AlN₂Sc [R3̄m, #166], +2% biaxial strain in (0001), no Poisson relaxation by PBE => mh* (harmonic average over directions) 0.453 mₑ, E_strain 13.41 meV per atom, mean in-plane stress σ∥ (positive = tensile) 10.20 GPa
In2Sb2SeTe5 [Cm], on the lattice of Bi2Sb2SeTe5 by PBEsol => average nearest-neighbour interatomic distance 2.899 angstrom, ⟨dNN⟩ (In site, 6-fold coordination) 3.046 angstrom
HfZrSe2Te2 [P2/m] by r²SCAN+D3(BJ) => atomic volume 28.4 Å³ per atom
AlBiFe₂O₆ [R3, #146] by MACE-MPA-0 (machine-learned potential) => elastic tensor component C44 54.91 GPa, Hill-averaged Poisson ratio 0.328, longitudinal wave velocity of the polycrystalline aggregate 6.068 km s⁻¹, aggregate shear-wave velocity VS 3.072 km s⁻¹, Debye temperature ΘD from the average sound velocity 454.3 K
Hf₃O₈Sn [P2/m, #10], P = 3 GPa by PBEsol => mh* (harmonic average over directions) 1.712 mₑ
BaCaO₆Zr₂ [P4/mmm, #123] by PBEsol (remark: doubtful: it includes the strain energy of another functional's geometry) => heat of formation -3.30 eV per atom
LiMg₁₄Sn [Amm2, #38] by revPBE => theoretical band gap 0.00 eV
wurtzite GaSb [P63mc], -1% biaxial strain in the (10-10) plane by PET-OMAD-S (machine-learned potential) => lowest ω_opt(Γ) (< 0 if imaginary) 38.87 1/cm
HfO₆Si₂ [C222, #21], P = 4 GPa by PBE => atomic volume 16.8 Å³ per atom
CrMg₄O₇Sc [P6₃/mmc, #194] by r2SCAN => theoretical gap between occupied and unoccupied bands at the sampled k-points (may overestimate the band gap, reported as 0 below 0.1 eV) 0.00 eV
LiNRu [P6₃mc, #186] by PBE (remark: doubtful: the gap is so narrow that the bands may be inverted) => mh* (harmonic average over directions) 0.611 mₑ
Ru2CoNiAl4 [R-3m] by PET-OMat-S (machine-learned potential) => polycrystalline shear modulus in the Voigt-Reuss-Hill approximation 107.7 GPa, VRH-averaged elastic modulus E 270.5 GPa, elastic tensor component C11 334.3 GPa, elastic tensor component C12 114.3 GPa, elastic tensor component C13 105.0 GPa, elastic tensor component C33 345.8 GPa
GeSi₉ [R3m, #160] by AM05 => electron effective mass m* 0.27 mₑ
BrCl₂CsGe [P4/mmm, #123], same cell size and shape as CsSnBrCl₂ by PBE => theoretical minimum vertical band gap 1.336 eV
As2Os2O7 [Fd-3m] by SevenNet-0 (machine-learned potential) (remark: without LO-TO splitting) => top zone-centre optical mode 669 1/cm
AlAsGaN [P3m1, #156] by r2SCAN => atomic volume 16.5 Å³ per atom
CdHgAsCl [P3m1], at 0.5 GPa by PET-OMAD-S (machine-learned potential) => atomic volume 29.1 Å³ per atom
tetragonal calcium dicarbide by PBE => elastic tensor component C11 96.42 GPa, elastic tensor component C12 26.75 GPa, elastic tensor component C13 19.07 GPa, elastic tensor component C33 227.4 GPa, elastic tensor component C44 -1.42 GPa
BaO₄RhSr [I4mm, #107] by PBE (remark: doubtful) => average DOS within approximately ±0.2 eV of the Fermi level 0.501 states/eV per atom, spin polarization ratio near the Fermi energy -36.17 %, maximum site-projected spin moment 0.571 Bohr magnetons
Co3O4 [Fd-3m] by LDA => heat of formation -1.37 eV per atom [measured: formation enthalpy = -854.11 kJ/mol (298 K)]
HfN₂Zr [P6̄m2, #187] by PET-OMat-S (machine-learned potential) => lowest ω_opt(Γ) (< 0 if imaginary) 144.5 1/cm
C₈Ge₇Si [P3m1, #156], +1.6% biaxial strain in (0001), no Poisson relaxation by rev-vdW-DF2 => average DOS within approximately ±0.4 eV of the Fermi level 0.173 states/eV per atom, E_strain 6.362 meV per atom, mean in-plane stress σ∥ (positive = tensile) 4.966 GPa
W2PtNi [Pmmm], +1.5% biaxial strain in the (001) plane by EAM (force field) (remark: without LO-TO splitting) => top zone-centre optical mode 199 1/cm
InGa2AlO6 [Cm], +1.6% biaxial strain in the (001) plane, other dimensions held by HSE06@PBE => theoretical band gap 3.83 eV
vanadium(IV) telluride (VTe₂), ultrathin sheet by PBE => vacuum work function 4.57 eV
Co8Si3Ge [Pm], +1.5% biaxial strain in the (001) plane, other dimensions held by MACE-MPA-0 (machine-learned potential) => E_strain 6.961 meV per atom, mean in-plane stress σ∥ (positive = tensile) 6.516 GPa
B₂C₂CoSc₃ [Imm2, #44] by PET-OMat-S (machine-learned potential) => lowest ω_opt(Γ) (< 0 if imaginary) 183.2 1/cm
barium boride (BaB₆) [Pm3̄m, #221] by PBEsol => atomic volume 11.0 Å³ per atom [measured: volume = 11.11 Å³/atom (diffraction)]
Pb₄SSeTe₂ [C2/m, #12] by PET-OMat-S (machine-learned potential) => lowest ω_opt(Γ) (< 0 if imaginary) 16.16 1/cm
AlLaO₆Sc₂ [R3, #146] by PBE => mass density 4.772 g/cm³, average nearest-neighbour interatomic distance 2.032 angstrom, unit-cell edge length a 5.420 angstrom, lattice parameter c 14.44 angstrom, ⟨dNN⟩ (La site, 6-fold coordination) 2.554 angstrom
carborundum (SiC) [Pmma, #51] by GFN1-xTB (tight binding) => atomic volume 11.6 Å³ per atom [measured: SiC (R3m): volume = 10.33 Å³/atom (diffraction)]
Ti2SiO6 [C2], -3% uniaxial strain along [001], other dimensions held by rigid-ion Morse (force field) => E_strain 1.924 meV per atom, uniaxial stress (tension positive) -1.290 GPa